{"formula": "stumpflite (PtSb)", "xc": "LDA", "N(E) within ~0.2 eV of EF [states/eV per atom]": 0.482, "mean carrier speed at the Fermi energy [10⁵ m/s]": 7.482}
{"formula": "KO₃Br", "sg": "R3m, #160", "xc": "SevenNet-l3i5 (machine-learned potential)", "cell volume per atom [Å3/atom]": 18.4, "measured": "volume 16.95 Å³/atom (diffraction)"}
{"formula": "YScO3", "sg": "P3m1", "xc": "rSCAN", "calculated Eg (direct) [eV]": 4.362}
{"formula": "GdAuIn", "sg": "P-62m, #189", "xc": "r²SCAN", "remark": "doubtful", "N(E) within ~0.2 eV of EF [states/eV per atom]": 0.369, "spin polarisation in the vicinity of the Fermi level [%]": -11.96}
{"formula": "CaAgAs", "sg": "P-62m", "case": "+1.6% biaxial strain in the (0001) plane, other dimensions held", "xc": "LDA+SOC", "remark": "doubtful: the gap is so narrow that the bands may be crossed or inverted", "calculated Eg (direct) [eV]": 0.086}
{"formula": "ordered W₀.₅Mo₀.₅O₃", "sg": "P4cc, #103", "case": "biaxially strained by +1% in the (001) plane, cell otherwise fixed", "xc": "LDA", "remark": "doubtful: the result may have an error that comes from the set-up or the analysis", "electron effective mass m* [m_e]": 0.22}
{"formula": "MoS₂ (moly disulfide)", "case": "two-dimensional (2D) nanosheet, uniaxial ε = +0.75% along the shortest lattice translation", "xc": "PW91", "EA [eV]": 4.44}
{"formula": "As₂S₃ (arsenious sulfide)", "case": "two-dimensional (2D) nanosheet, at the lattice parameters of As₂Se₃", "xc": "PBEsol", "valence band maximum below the vacuum level [eV]": 5.78}
{"formula": "MnCo₄Ni₃", "sg": "P-4m2, #115", "xc": "PBEsol", "unit cell dimension a [Å]": 3.506, "c lattice constant [Å]": 6.904, "crystal density [g/cm³]": 9.135, "mean distance to the closest neighbouring atom [Å]": 2.433, "minimum first-shell coordination distance d_min of Co [Å]": 2.406, "longest center-to-vertex distance in the Co coordination polyhedron [Å]": 2.515}
{"formula": "wurtzite BP", "sg": "P63mc", "xc": "r2SCAN+rVV10", "cell volume per atom [Å3/atom]": 11.6, "measured": "BP (F-43m): volume 11.68 Å³/atom (diffraction)"}
{"formula": "ZrSiO₄ (zirconium(IV) silicate)", "sg": "P-4m2, #115", "case": "at the lattice parameters of ZrTiO₄", "xc": "PBE", "harmonic mean of the directional hole effective masses [m_e]": 0.666}
{"formula": "Au (gold)", "xc": "LDA", "C44 [GPa]": 47.64, "Poisson's ratio νH in the Hill approximation": 0.427, "longitudinal sound speed in the polycrystalline material [km s⁻¹]": 3.317, "polycrystalline transverse sound velocity [km s⁻¹]": 1.186, "θD from the mean sound velocity [K]": 156.7, "measured": "C44 42.4 GPa (fcc, single crystal, 300 K), Poisson's ratio 0.42 (fcc), longitudinal speed of sound 3240 m/s (293 K, hard-drawn), transverse speed of sound 1200 m/s (293 K, hard drawn), Debye temperature 162 K (fcc)"}